First-principles data

Li2AgAuPd2O4 (space group Pmm2), biaxial ε_∥ = +1%, (100) plane / DFT-PBE / computed smallest direct gap 0.505 eV
hcp Pd / optB86b-vdW / volume 15 Å³ per atom; vs measured: Pd (Fm-3m): volume = 14.71 Å³/atom (diffraction)
ScTe2Sb3Se (space group R3m) / r2SCAN+D3(BJ) (remark: doubtful: it includes the strain energy of another functional's geometry) / formation energy -0.3 eV per atom
ordered Na0.5Li0.5Ta0.5Nb0.5O3 (space group R3), biaxial ε_∥ = +3%, (11-20) plane / DFT-PBE / energy relative to the unstrained cell 10.68 meV/atom / mean in-plane stress, positive in tension 4.719 GPa
Mn3ZnC (space group Pm-3m), spins alternating (111) planes / RPBE / magnetic moment 0.0 μB per atom; vs measured: Mn3ZnC (perovskite, Pm-3m): saturation moment per atom = 0.948 μB (printed per Mn atom)
NiAg3 (space group Pnnm) / DFT-PBE / density 9.882 g/cm³ / mean distance to the nearest neighbour 2.742 Å / lattice constant a 4.841 Å / lattice constant b 9.275 Å / lattice constant c 2.861 Å / mean distance from the Ni site to its 12 nearest neighbours 2.820 Å
SnSi2C3 (space group P6_3mc) / DFT-r2SCAN / elastic constant C13 58.07 GPa / elastic constant C33 479.9 GPa / elastic constant C44 117.5 GPa / Poisson's ratio (Hill average) 0.195 / Vickers hardness (empirical estimate) 21.71 GPa / longitudinal speed of sound in a polycrystal 8.890 km/s
Cs2CrS2 (space group Ibam) / DFT-PBEsol / density of states within about 0.2 eV of the Fermi level 0.518 states/eV per atom / spin polarisation near the Fermi level 100 % / largest spin moment on one atom 3.409 μB
ordered Cd0.5Zn0.5Se0.5Te0.5 (space group P3m1), -4.5% uniaxial deformation along [1-100] / DFT-PBE / lattice constant a 4.239 Å / lattice constant c 7.198 Å / density 5.519 g/cm³ / mean distance to the nearest neighbour 2.562 Å / shortest distance from Se to its first shell of neighbours 2.480 Å / longest distance from Se to its first shell of neighbours 2.674 Å
GeSi2N4 (space group Cc) / DFT-PBEsol / shortest distance from Ge to its first shell of neighbours 1.831 Å / longest distance from Ge to its first shell of neighbours 1.856 Å
T′-phase Pr2CuO4, under biaxial strain of +2.4% in the (001) plane, other dimensions fixed / DFT-PBE / density of states within about 0.2 eV of the Fermi level 1.767 states/eV per atom / spin polarisation near the Fermi level 95.23 % / largest spin moment on one atom 1.723 μB / energy relative to the unstrained cell 17.60 meV/atom / mean in-plane stress, positive in tension 8.717 GPa; vs measured: unstrained Pr2CuO4 (I4/mmm): ordered moment = 0.45 μB (single crystal, for Cu, 20 K, single-crystal neutron diffraction)
wurtzite GaN, biaxial ε_∥ = +0.75%, (0001) plane / DFT-PBEsol / computed smallest direct gap 1.840 eV; vs measured: unstrained GaN (hexagonal, P63mc): band gap = 3.5 eV (0 K)
Ag2InVO5 (space group P4mm) / DFT-r2SCAN / density 6.393 g/cm³ / mean distance to the nearest neighbour 2.049 Å / lattice constant a 3.879 Å / lattice constant c 7.968 Å / mean distance from the V site to its first shell of neighbours 1.669 Å
Ba2NI (space group R-3m) / SevenNet-0 (machine-learned potential) / bulk modulus 36 GPa
MgCdHg4O6 (space group P3m1) / MACE-MPA-0 (machine-learned potential) / formation energy -0.8 eV per atom
YRe2SiC (space group Cmcm), at a pressure of 8 GPa / DFT-PBE / density of states within about 0.2 eV of the Fermi level 0.423 states/eV per atom
Fe6Cd2CN (space group P4/mmm) / DFT-PBE / magnetic moment 1.2 μB per atom
Ga4Al2P3As3 (space group P3m1) / DFT-r2SCAN / volume 22 Å³ per atom
YFe2CoH6 (space group Amm2) / DFT (LDA) / density of states within about 0.2 eV of the Fermi level 0.640 states/eV per atom / spin polarisation near the Fermi level -52.98 % / largest spin moment on one atom 1.379 μB
Pr2MnGe2O8 (space group Imm2) / PBE+U / volume 14 Å³ per atom
TiZr2NbSi4 (space group Pmmm), biaxial ε_∥ = -1.2%, (001) plane / DFT-PBE / density of states within about 0.2 eV of the Fermi level 0.475 states/eV per atom
RuCoPdSi6 (space group I4mm) / PET-OMat-S (machine-learned potential) / shear modulus (Hill average) 33.74 GPa / Young's modulus (Hill average) 93.89 GPa / elastic constant C11 186.5 GPa / elastic constant C12 102.9 GPa / elastic constant C13 136.2 GPa / elastic constant C33 175.4 GPa
Nb3Mn8Al (space group P3m1), biaxial ε_∥ = -2%, (0001) plane / DFT-PBE / magnetic moment 0.1 μB per atom
ordered Zr0.25Ti0.75O2 (space group Immm), biaxial ε_∥ = +2%, (001) plane / DFT-r2SCAN / lattice constant a 6.206 Å / lattice constant b 6.700 Å / lattice constant c 6.591 Å / density 4.397 g/cm³ / mean distance to the nearest neighbour 1.987 Å / shortest distance from Zr to its first shell of neighbours 2.069 Å